Simulation summary

β-tin-type indium antimonide by DFT (PBEsol) → volume 26.7 Å³ per atom [experiment: InSb (F-43m): volume = 33.98 Å³/atom (diffraction)]
SbSeS (C2/m) by PET-OMat-S+D3(BJ) (machine-learned potential) → volume 24.2 Å³ per atom
GeSb2S4 (I-4m2) by WC → volume 23.0 Å³ per atom
Nb2Ta3C5 (R-3m), +0.5% biaxial strain in the (0001) plane by DFT (PBEsol) → volume 11.1 Å³ per atom